With DFT (PBEsol), we obtain for PbCo2TiO6 (space group R3) a cell volume per atom of 10.6 Å^3/atom.
With rev-vdW-DF2, we obtain for 2H-WSe2 (space group P63/mmc) a minimum optical phonon frequency ω_min at the Γ point (imaginary modes negative) of 22.32 cm⁻¹.
Calculations on LaZn2AlAs (space group #129) with DFT (PBEsol) yield an E_form of -0.47 eV per atom.
In the lab, HfO2 (phase not stated) shows a smallest direct gap of 5.9 eV. Calculations on c-HfO2 with TPSS yield a calculated smallest direct gap of 3.974 eV.
With PBEsol+D3, we obtain for Si2GeO6 (space group #21) (ε = +2% along [100], all other strain components zero) a strain energy of 3.019 meV/atom and a longitudinal stress in uniaxial tension (+) or compression (−) of 3.349 GPa.
Calculations on TiSiO4 (space group #3) (-1% (001) biaxial strain) with hybrid DFT (HSE06) yield a calculated band gap of 5.81 eV.
With DFT-LDA, we obtain for ZrBeSi (space group #194) (remark: without LO-TO splitting) a highest optical phonon frequency at Γ of 684 cm⁻¹.
Experimentally, KNbO3 (P4mm) has a volume of 12.98 Å³/atom (diffraction). Calculations on rhombohedral KNbO3 (space group #160) (initially R3c) with DFT (PBE) yield a cell volume per atom of 13.4 Å^3/atom.